DFT results

| compound | symmetry | functional | remark | result | experiment |
|---|---|---|---|---|---|
| 3R-ZrCl2 | R3m | HSE06+D3 | - | cell volume per atom 20.4 A^3/atom | volume 21.33 Å³/atom (diffraction) |
| beta-LiAl | #227 | r²SCAN0 | - | heat of formation -0.22 eV/atom | formation enthalpy -13 kcal/mol (298 K) |
| LaAu | #62 | r²SCAN | - | cell volume per atom 27.7 A^3/atom | - |
| kagome FeGe | - | BEEF-vdW | - | spin contribution to the Fe magnetic moment 1.78 μB | ordered moment 1.67 μB (hexagonal, for Fe, 4.2 K) |
| NiCr2O4 | #227 | r²SCAN | - | cell volume per atom 10.2 A^3/atom | volume 10.24 Å³/atom (302 K, diffraction) |
| gamma-CuCl | - | DFT-LDA | of the electrons alone, at long wavelengths | optical index n 2.37; birefringence magnitude 0.000 | refractive index 1.996 (single crystal, at 535 nm, 298 K) |
| rock-salt RbF | - | revTPSS | without LO-TO splitting | highest-frequency Γ mode without LO–TO splitting 135 cm-1 | highest zone-centre phonon 156 cm⁻¹ (far-infrared reflection) |
| Rb2CuCl4 | Cmce | vdW-DF-cx | in its own antiferromagnetic order | net spin moment 0.00 μB per atom | - |
| matlockite-type BaClF | P4/nmm | r²SCAN+rVV10 | - | longitudinal wave velocity vl 4.14 km/s; transverse speed of sound 2.18 km/s; Debye temperature θD 255 K | - |
| delta3-MoN | - | MS2 | - | bulk modulus B 360 GPa | bulk modulus 345 GPa (powder, synchrotron X-ray diffraction in a diamond anvil cell) |
| LaRu4P12 | #204 | HSE | - | cell volume per atom 15.2 A^3/atom | - |
| CdI2-type VCl2 | P-3m1 | optB86b-vdW | - | cell volume per atom 20.4 A^3/atom | - |
| β-K2SO4 | - | SCAN | - | a-axis lattice constant 7.423 Å; cell length b 5.702 Å; lattice constant c 9.978 Å | a = 7.476, b = 5.763, c = 10.071 Å (diffraction, on the paper's own axes) |
| CsCuS6 | P-1 | r²SCAN | - | cell volume per atom 26.3 A^3/atom | volume 25.24 Å³/atom (diffraction) |
| C15 LuAl2 | - | DFT-LDA | - | cell volume per atom 18.2 A^3/atom | - |
| hcp Sc | #194 | vdW-DF3-opt2 | - | elastic modulus C33 106 GPa; elastic modulus C44 31.6 GPa; elastic modulus C66 33.5 GPa | C33 106.9 GPa (α, hcp, 300 K), C44 27.7 GPa (hcp, single crystal, 298 K), C66 26.8 GPa (hcp, single crystal, 298 K) |
| PrLuSe3 | Cmcm | GGA-PBEsol | - | a-axis lattice constant 3.990 Å; cell length b 12.913 Å; lattice constant c 9.862 Å | a = 4.005, b = 12.996, c = 9.865 Å (193 K, diffraction, on the paper's own axes) |
| Bi2O2Se | #139 | r²SCANh | - | a-axis lattice constant 3.880 Å; lattice constant c 12.248 Å | a = 3.88, c = 12.16 Å (tetragonal layered) |
| MgTa2O6 | P42/mnm | r²SCAN | of the electrons alone, at long wavelengths | birefringence magnitude 0.0978 | - |
| orthorhombic HoFeO3 | - | GGA-PBE | in its own antiferromagnetic order; 4f moments left out | net spin moment 0.00 μB per atom | saturation moment per atom 0.0082 μB (orthoferrite, in a saturating field, weak ferromagnetic moment of canted antiferromagnet) |
| cubic BAs | #216 | revPBE | - | cell volume per atom 14.1 A^3/atom | volume 13.63 Å³/atom (diffraction) |
| Re2O7 | P212121 | B3LYP | it relaxed far from the starting structure | cell volume per atom 17.3 A^3/atom | volume 14.38 Å³/atom (diffraction) |
| pyrite-type OsS2 | - | HSE | - | theoretical min. direct gap 1.48 eV | - |
| LaB4 | P4/mbm | HSEsol | - | a-axis lattice constant 7.262 Å; lattice constant c 4.151 Å | a = 7.324, c = 4.181 Å |